| formula | space group | system | functional | result | measured |
|---|---|---|---|---|---|
| zinc-blende InN | - | uniaxially strained by -1% along [111] | GFN1-xTB (tight binding) | volume 17 A^3/atom | unstrained InN (P63mc): volume 15.39 Å³/atom (diffraction) |
| Ge3As4 | I-43d, cubic | +1.6% (001) biaxial strain, out-of-plane dimension fixed | DFT-PBEsol | mean distance to the closest neighbouring atom 2.483 Å; minimum first-shell coordination distance d_min of Ge 2.482 Å; longest Ge bond length in the first coordination shell 2.485 Å | - |
| 2H-WSe2 | - | under biaxial strain of +3% in the (0001) plane | MACE-MPA-0+D3(BJ) (machine-learned potential) | volume 22 A^3/atom | unstrained WSe2 (P63/mmc): volume 20.15 Å³/atom (diffraction) |
| α-MgCl2 | R-3m, rhombohedral | under 4 GPa pressure | PBE+D3(BJ) | volume 20 A^3/atom | MgCl2 (R-3m) at ambient pressure: volume 21.88 Å³/atom (diffraction) |
| 6H-SiC | P63mc, hexagonal | P63mc starting geometry (form 2) | DFT-PBE | static εr 10 | static permittivity 10 (6H, 300 K) |
| ordered HgS0.625Se0.375 | P3m1, trigonal | uniaxially strained by +0.8% along [0001] | DFT-PBEsol | strain energy per atom 0.324 meV atom⁻¹; σ_uniaxial (tensile > 0) 0.509 GPa | - |
| TaNbP2 | P3m1 | - | DFT-r2SCAN | volume 20 A^3/atom | - |
| sobolevskite (PdBi) | P63/mmc | on the lattice of PdTe | vdW-DF-C09 | DOS within ~0.2 eV of EF 0.434 states/eV per atom; average vF 8.961 10⁵ m/s | - |